Computed values

TiAg₂Rb₂Se₄ (space group No. 21) / DD-r²SCANH+SOC / theoretical Eg^dir 3.096 eV
Zn₄OTe₃ (space group No. 215), ε_biax = -1.5% in the (001) plane / hybrid DFT (HSE06) (remark: doubtful) / theoretical Eg^dir 0.543 eV
Rb5AuO2Te (space group P4/mmm) / DFT (r2SCAN) / theoretical Eg^dir 1.509 eV
Kr (space group Pm-3n), at 3 GPa / ωB97X / theoretical Eg^dir 12.91 eV [expt.: Kr (solid, Fm-3m) at ambient pressure: band gap = 11.6 eV (single crystal)]
CaMg₃O₄ (space group No. 65) / hybrid DFT (HSE06) / theoretical Eg^dir 5.782 eV
ZnBeSi₂Sb₃P (space group No. 1) / GW (G0W0 from r²SCAN) / theoretical Eg^dir 1.331 eV
IrLiRb₂Br₆ (space group No. 164) / RS-DDH / theoretical Eg^dir 4.252 eV
AgGa3As2Se2 (space group P-4m2) / hybrid DFT (HSE06) / theoretical Eg^dir 0.908 eV
NaSbS2 (space group C2/c) / WC / theoretical Eg^dir 0.517 eV [expt.: NaSbS2 (alloy, Fm-3m): smallest direct gap = 2.0 eV (film, optical absorption)]
Mg2Cd3S4Te (space group R3m) / hybrid DFT (HSE06) / theoretical Eg^dir 1.276 eV / reciprocal of the direction-averaged inverse hole effective mass 0.465 m₀
In₂CaCl₄ (space group No. 12) / hybrid DFT (HSE06) / theoretical Eg^dir 3.912 eV / reciprocal of the direction-averaged inverse hole effective mass 1.725 m₀
RbCsTeF₆ (space group No. 143), ε_biax = +0.5% in the (0001) plane / hybrid DFT (HSE06) / theoretical Eg^dir 6.266 eV